{"formula": "orthorhombic GdNpSe₄", "sg": "Imm2, no. 44", "xc": "r2SCAN+rVV10", "resistivity times mean free path along worst axis [×10⁻¹⁶ Ω m²]": 118}
{"formula": "SrYTe2", "sg": "R-3m", "xc": "r2SCAN+rVV10", "permittivity at 633 nm (ε1)": 2.2, "permittivity at 633 nm (ε2)": 1.8}
{"formula": "hexagonal Zr₃FeAl₃Sn₂", "sg": "P6̄2m, no. 189", "xc": "r2SCAN", "volume [Å³/atom]": 19.1}
{"formula": "TiVMn2", "sg": "P4/mmm", "xc": "r2SCAN", "reflectance (450 nm) [%]": 47, "reflectance (550 nm) [%]": 48, "reflectance (633 nm) [%]": 51, "reflectance (650 nm) [%]": 51}
{"formula": "triclinic C₁₂H₂₀Cl₈N₂Ni₃O₂", "sg": "P1̄, no. 2", "xc": "r2SCAN+rVV10", "volume [Å³/atom]": 11.6, "experimental value": "volume = 12.25 Å³/atom (diffraction)"}
{"formula": "GeSb2Se4", "sg": "R-3m", "xc": "r2SCAN+rVV10", "field gradient Vzz (Ge) [×10²¹ V/m²]": 0.25, "field gradient's asymmetry (Ge)": 0.00, "quadrupole coupling size (Ge) [MHz]": 1.18, "highest NQR line (Ge) [MHz]": 0.196, "field gradient Vzz (Sb) [×10²¹ V/m²]": -1.41, "field gradient's asymmetry (Sb)": 0.00}
{"formula": "orthorhombic ordered Sr₀.₅Ca₀.₅Si", "sg": "Amm2, no. 38", "xc": "r2SCAN", "bulk modulus [GPa]": 50}
{"formula": "cubic NaGdCu₆O₈", "sg": "Pm3̄, no. 200", "xc": "r2SCAN", "net moment [μB/atom]": 0.00}
{"formula": "monoclinic PbIn₂I₂Br₂", "sg": "C2/m, no. 12", "xc": "r2SCAN+rVV10 shifted to the HSE06 gap", "refractive index at long wavelengths": 2.52, "electronic permittivity": 6.34, "refractive index at 589 nm": 2.90, "birefringence at long wavelengths": 0.280, "birefringence at 589 nm": 0.489, "onset of direct absorption at 1 per μm [eV]": 2.10}
{"formula": "orthorhombic MgAl₄S₇", "sg": "Pmn2₁, no. 31", "xc": "r2SCAN", "bulk over shear modulus": 1.37, "longitudinal sound speed [km/s]": 5.08, "transverse sound speed [km/s]": 3.09, "mean sound speed [km/s]": 3.41, "Debye temperature [K]": 353, "minimum lattice thermal conductivity [W/(m K)]": 0.76}
{"formula": "CaV2As2", "sg": "I4/mmm", "xc": "r2SCAN", "states at the Fermi level per eV per atom of its element (Ca 3d)": 0.11, "states at the Fermi level per eV per atom of its element (V 3d)": 1.01, "states at the Fermi level per eV per atom of its element (As 4s)": 0.039, "states at the Fermi level per eV per atom of its element (As 4p)": 0.18}
{"formula": "monoclinic YMn₃Ge₂", "sg": "C2/m, no. 12", "xc": "r2SCAN", "nearest neighbours (Ge–Ge) [Å]": 2.48, "nearest neighbours (Mn–Ge) [Å]": 2.48, "nearest neighbours (Mn–Mn) [Å]": 2.56, "nearest neighbours (Y–Ge) [Å]": 2.95}